DFT results

Calculations on VPtGa intermetallic [#216] with r2SCAN yield a volume per atom of 16.6 Å^3/atom.

Calculations on SrPt2Zn3 intermetallic [#191] with r2SCAN yield a volume per atom of 18.3 Å^3/atom.

With PBEsol, we obtain for hexagonal Ta2N [#162] a volume per atom of 13.1 Å^3/atom.

With r2SCAN, we obtain for Heusler VFe2Si (at 7.5 GPa) a volume per atom of 10.6 Å^3/atom. In experiments on VFe2Si (Fm-3m) at ambient pressure, the volume is 11.15 Å³/atom (diffraction).

With PBEsol, we obtain for NbLiCu4 intermetallic [#216] a volume per atom of 12.9 Å^3/atom.

Calculations on Rb2BiSbO4 [#5] with PBEsol yield a volume per atom of 20.8 Å^3/atom.

With SevenNet-l3i5 (machine-learned potential), we obtain for Fe2SnPb intermetallic [#44] a volume per atom of 19.4 Å^3/atom.

Calculations on Al3P2Bi [#115] with vdW-DF-cx yield a volume per atom of 24.4 Å^3/atom.

With r2SCAN, we obtain for TiRuAl2 intermetallic [#216] (+2.4% biaxial strain in the (001) plane) a volume per atom of 14.5 Å^3/atom.

With MACE-MPA-0+D3(BJ) (machine-learned potential), we obtain for Li3H3I2ClBr3 [#8] a volume per atom of 24.7 Å^3/atom.

Calculations on Y3BiO4Se2 [#38] with PBEsol yield a volume per atom of 17.4 Å^3/atom.

With HSE06+D3(BJ), we obtain for Cu2SnCl6 (copper tin chloride) [#146] (-1.5% biaxial strain in the (0001) plane) a volume per atom of 22.0 Å^3/atom.

With r2SCAN, we obtain for Sc2TeSe [#160] a volume per atom of 22.7 Å^3/atom.

With PET-MAD-S 1.6+D3(BJ) (machine-learned potential), we obtain for PbHg2ZnTe3S [#25] a volume per atom of 33.1 Å^3/atom.

Calculations on InAl2As3 (indium aluminum arsenide) [#44] (at 1 GPa) with GFN1-xTB (tight binding) yield a volume per atom of 22.5 Å^3/atom.

Calculations on CuO (copper oxide) [#156] with BEEF-vdW yield a volume per atom of 11.9 Å^3/atom. In experiments on CuO (C2/c), the volume is 10.11 Å³/atom (diffraction).

With HSE06, we obtain for Fe2Al intermetallic [#164] a volume per atom of 12.8 Å^3/atom.

With HSE12s, we obtain for CaAuZn2Si (calcium gold zinc silicide) [#107] a volume per atom of 19.2 Å^3/atom.

With PBE0-1/3+SOC, we obtain for MgBe2SeS2 [#9] (-1.2% uniaxial strain along [001]) a volume per atom of 17.6 Å^3/atom.

With PET-OMat-S (machine-learned potential), we obtain for TiNiSi4 (titanium nickel silicide) [#166] a volume per atom of 14.8 Å^3/atom.

With PBEsol, we obtain for MgSc2GeO6 [R3] a volume per atom of 10.6 Å^3/atom.

Calculations on Ba4O3 [P-43m] with PBEsol yield a volume per atom of 30.6 Å^3/atom.

With LDA, we obtain for InAlBi2 intermetallic [#59] a volume per atom of 26.7 Å^3/atom.

Calculations on SrAg2S2 (strontium silver sulfide) [#164] with LDA yield a volume per atom of 20.5 Å^3/atom.